Within vdW-DF-cx, Sn2Zn3Ni3 in Pmm2 is found to have a density of states within about 0.2 eV of the Fermi energy of 0.433 states/eV per atom. Within PBE, Ir3WO8 in C2/m (remark: doubtful: it includes the strain energy of another functional's geometry) is found to have an E_f of -1.12 eV atom⁻¹. Within LDA, monoclinic ZrO2 in P21/c (-3% biaxial strain in the (001) plane) is found to have an average electron effective mass of 1.89 m₀. Within PBE, tetragonal strontium magnesium tungstate is found to have an average electronic part of the relative permittivity of 4.341, a polarization-averaged long-wavelength refractive index of 2.083, a double refraction (ne − no) of 0.014 and a lowest Γ-point phonon frequency excluding acoustic modes (imaginary reported as negative) of -25.82 cm-1. SnMgLi2Ge2 in R3m was studied in PET-OMat-S (machine-learned potential), where its volume equals 21.5 A^3/atom. BaMnPBi in I4/mmm was studied in MACE-MPA-0 (machine-learned potential) (remark: not the ground state; without LO-TO splitting), where its highest-frequency Γ mode without LO–TO splitting equals 259 cm-1. Within LDA, In2NiCo in P4/mmm (+2% biaxial strain parallel to (100)) is found to have a volume of 14.5 A^3/atom. palladium monoselenide in Fm-3m was studied in MACE-MPA-0 (machine-learned potential), where its E_f equals -0.22 eV atom⁻¹. Within SevenNet-0 (machine-learned potential), CoIrSi2 in Pmn2_1 is found to have a bulk elastic modulus of 172 GPa. SnZnPAs in Pmm2 (-0.5% axial strain in the [010] direction) was studied in PBE, where its calculated Eg equals 0.00 eV. A two-dimensional (2D) nanosheet of SnHf2S3Se3 (strained -3% along both in-plane axes) was studied in PBE, where its valence band maximum below the vacuum level equals 5.67 eV. Within SevenNet-0 (machine-learned potential), ordered CsPbBr1.5I1.5 in Cmmm is found to have a bulk elastic modulus of 18 GPa. ZnMg2O3 in I4/mmm (+0.75% biaxial strain parallel to (001)) was studied in LDA, where its volume equals 9.4 A^3/atom. InSr3 in Fm-3m was studied in PET-OMAD-S (machine-learned potential), where its E_f equals -0.16 eV atom⁻¹. Within PBEsol, MnCdTe2 in Cm (+1.5% biaxial strain parallel to (001)) is found to have a lattice parameter along the a axis of 7.815 Å, a b of 4.581 Å, a c of 7.653 Å, a crystal density of 5.447 g/cm³, an average distance from each atom to its closest neighbor of 2.716 Å and a minimum first-shell coordination distance d_min of Cd of 2.806 Å. AuPd2AgGe2 in P3m1 was studied in MACE-MPA-0 (machine-learned potential), where its E_f equals -0.15 eV atom⁻¹. ordered In0.25Ga0.75P in P3m1 was studied in GFN1-xTB (tight binding), where its G_Hill equals 35.83 GPa, its polycrystalline Young's modulus (Hill) equals 92.14 GPa, its stiffness matrix element C11 equals 120.2 GPa, its stiffness matrix element C12 equals 49.98 GPa, its stiffness matrix element C13 equals 38.16 GPa and its stiffness matrix element C33 equals 153.5 GPa. yttrium(III) fluoride in Pm-3m was studied in PBEsol, where its ν_VRH equals 0.329. anhydrous lithium hydroxide in P4/nmm (biaxially strained by +2% in the (001) plane, cell otherwise fixed) was studied in r2SCAN, where its orientationally averaged effective hole mass (harmonic average) equals 1.891 m₀. Within PBE, ordered InP0.5As0.25Sb0.25 in P-42m is found to have a volume of 29.6 A^3/atom. Within PBE, a two-dimensional (2D) nanosheet of germanium is found to have a density of states within about 0.2 eV of the Fermi energy of 0.188 states/eV per atom. 3C-SiC in F-43m was studied in PET-MAD-S 1.6 (machine-learned potential) (remark: doubtful: it includes the strain energy of another functional's geometry), where its ΔE (vs. P63/mmc phase) equals -547.5 meV atom⁻¹. Rb3TaO8 in I-42m was studied in PET-OMat-S (machine-learned potential), where its volume equals 17.6 A^3/atom. Measurements on Rb3TaO8 (I-42m) find a volume of 16.76 Å³/atom (diffraction). Within LDA, Al3In3PAs5 in P3m1 (+1.5% biaxial strain parallel to (0001)) is found to have an out-of-plane strain ε⊥ for the (0001) orientation of -0.851 %.